Calculated properties

CrB-type ZrNi was studied in PBEsol, where its mean atomic volume equals 16.1 Å³ per atom. Experiment gives it a volume of 16.65 Å³/atom (diffraction). Within PBE, a (10$\bar{1}$0)-oriented slab of elemental ruthenium (Ru) (thickness ~7 Å, Ni replacing the outermost Ru atoms) is found to have a workfunction of 4.92 eV. The (311) surface of Au [Fm-3m] (11.1 Å film) was studied in PBEsol, where its average nearest-neighbor distance ⟨d$_{NN}$⟩ equals 2.808 angstrom, its vertical distance between the film's topmost and bottommost nuclei equals 9.531 angstrom and its shortest nearest-neighbor distance equals 2.773 angstrom. The (11-20) surface of LiGaTe2 [R3m] (8.7 Å film) was studied in optB86b-vdW (remark: doubtful: it includes the strain energy of another functional's geometry), where its surface energy equals 0.30 J/m2. A (110) slab of thortveitite-type cadmium pyrovanadate (16.6 Å slab) was studied in PBE, where its surface energy equals 0.35 J/m2. The (111) surface of L12 ScIr3 [Pm-3m] (6.7 Å film) was studied in PET-MAD-S 1.6 (machine-learned potential), where its surface energy equals 2.35 J/m2. Within HSEsol, the (010) surface of TiSiO4 [Pmn21] (9.0 Å film) is found to have a computed bandgap energy of 4.49 eV. Within PBE, a (001) slab of B1 lutetium(III) nitride (14.1 Å slab) (remark: doubtful: it includes the strain energy of another functional's geometry) is found to have a surface energy of 1.15 J/m2. Within PBEsol, Te substituting for Br in K4Cl3Br [R-3m] (1 in 4) (remark: doubtful) is found to have a largest single-site spin moment (m$_{max}$) of 0.600 μ_B. Within r2SCAN, a (110) slab of cubic caesium hexafluoroaluminate (9.8 Å slab) is found to have an ionisation energy of 6.96 eV. Within PBEsol, a (100) slab of monoclinic Sc$_2$AlN$_3$ [C2/m, no. 12] (9.2 Å slab) is found to have an E$_{vac}$ − E$_{CBM}$ of 3.35 eV. A two-dimensional structure of tetragonal MgPb$_3$O$_4$ [I4mm, no. 107] (2 monolayers) was studied in vdW-DF-C09, where its E$_{vac}$ − E$_{CBM}$ equals 1.90 eV. Within r2SCAN, rhombohedral Zn$_3$CdTeSe$_3$ [R3m, no. 160] is found to have a harmonic mean of the directional hole effective masses of 0.276 m0 and a mixing enthalpy with respect to P$\bar{4}$3m Zn$_3$CdTe$_4$ and P$\bar{4}$3m Zn$_3$CdSe$_4$ of 17.07 meV per atom. Within PBE, S replacing N in trigonal Ti$_3$CN$_2$ [P$\bar{3}$m1, no. 164] (substituted fraction x = 1/8) is found to have a unit cell dimension a of 3.073 angstrom, a unit-cell edge length c of 7.519 angstrom, a mean distance between the dopant and its 6 nearest neighbours of 2.348 angstrom and a per-atom volume change ΔV/V$_0$ of 4.693 %. Within PBE, a (10$\bar{1}$0) slab of trigonal AuCuSn$_2$ [P$\bar{3}$m1, no. 164] (14.7 Å slab) is found to have a computed bandgap energy of 0.00 eV. Within PBE0@PBE, a two-dimensional structure of trigonal Hf$_3$Se$_5$S [P31m, no. 157] (2 monolayers) is found to have an E$_{vac}$ − E$_{CBM}$ of 4.31 eV. Within HSE06@PBE, a (10$\bar{1}$0) slab of 2H-carborundum [P6$_3$mc, no. 186] (8.0 Å slab, dangling bonds saturated with H) is found to have an E$_{vac}$ − E$_{CBM}$ of 1.66 eV. Within MACE-MPA-0 (machine-learned potential), orthorhombic Sr$_8$Pt$_3$Au$_5$As$_8$ [Amm2, no. 38] is found to have a bulk modulus K of 63 GPa. Within r2SCAN, trigonal TaW$_2$SnSe$_3$S$_5$ [P3m1, no. 156] is found to have an electronic DOS in a window of about ±0.4 eV centered on the Fermi energy of 0.299 states/eV per atom. Within HSE06@PBE, a two-dimensional structure of orthorhombic In$_2$NCl [Pmn2$_1$, no. 31] (1 monolayer) is found to have a computed bandgap energy of 1.82 eV. A neutral Ta antisite on the Zr site in tetragonal ZrTaC$_2$ [P4/mmm, no. 123] (32 atoms/cell) was studied in PBEsol, where its electronic DOS in a window of about ±0.4 eV centered on the Fermi energy equals 0.267 states/eV per atom. A (11$\bar{2}$0) slab of trigonal Sn$_3$Se$_2$Te [P$\bar{3}$m1, no. 164] (4.4 Å slab) was studied in r2SCAN, where its surface energy equals 0.14 J/m2. Within PBEsol, rhombohedral ordered Sn$_{0.25}$Si$_{0.75}$ [R3m, no. 160] is found to have a unit cell dimension a of 4.034 angstrom and a unit-cell edge length c of 19.86 angstrom. Within PBE, the (100) surface of SiGeN2O [P21] (9.7 Å film) is found to have a surface energy of 1.58 J/m2. Within SevenNet-0 (machine-learned potential), orthorhombic Ta$_3$VO$_8$ [C222, no. 21] (remark: doubtful: it relaxed to a cell whose proportions differ from the given one's by over 8%) is found to have a mean atomic volume of 13.2 Å³ per atom. A (010) slab of orthorhombic FeCoNi [Imm2, no. 44] (7.0 Å slab) was studied in LDA, where its net spin moment equals 1.59 μB per atom. Within HSE06@PBE, a sheet of monoclinic InSe [C2/m] (1 layer) is found to have a computed lowest direct bandgap of 2.678 eV. When bulk InSe (hexagonal layered) is measured, the smallest direct gap is 1.4 eV. Ag2CO3 [P21/m] was studied in PBEsol, where its unit cell dimension a equals 3.131 angstrom, its lattice parameter b equals 9.591 angstrom, its unit-cell edge length c equals 4.940 angstrom, its ρ$_{calc}$ equals 6.201 g/cm3, its average nearest-neighbor distance ⟨d$_{NN}$⟩ equals 1.589 angstrom and its cell angle beta (conventional cell) equals 95.56 deg. Experiment gives it a = 4.852, b = 9.553, c = 3.255 Å (diffraction structure refinement, on the paper's own axes) and a density of 6.077 g/cm³ (given as specific gravity). A two-dimensional structure of r-boron nitride [R3m, no. 160] (2 monolayers) was studied in HSE06@PBE, where its computed lowest direct bandgap equals 5.950 eV. When BN (hexagonal (layered), P63/mmc) is measured, the smallest direct gap is 6.42 eV (film, 300 K, photocurrent excitation spectroscopy). A two-dimensional structure of CrBr$_2$Cl was studied in HSE06, where its ionisation energy equals 7.62 eV. Cu substituting for Mg (site 2 of 3) in Mg2ZnO3 [P-6m2] (8.33% Cu) was studied in LDA (remark: doubtful), where its net magnetic moment of the simulation cell (spin only) equals 0.000 μ_B and its largest single-site spin moment (m$_{max}$) equals 0.000 μ_B. Within LDA, the (110) surface of MnFeNi2 [Pmmm] (6.0 Å film) (remark: not the ground state) is found to have an electronic DOS in a window of about ±0.2 eV centered on the Fermi energy of 1.319 states/eV per atom, a spin polarisation of the electronic states near the Fermi level of -12.37 % and a largest single-site spin moment (m$_{max}$) of 3.441 μ_B.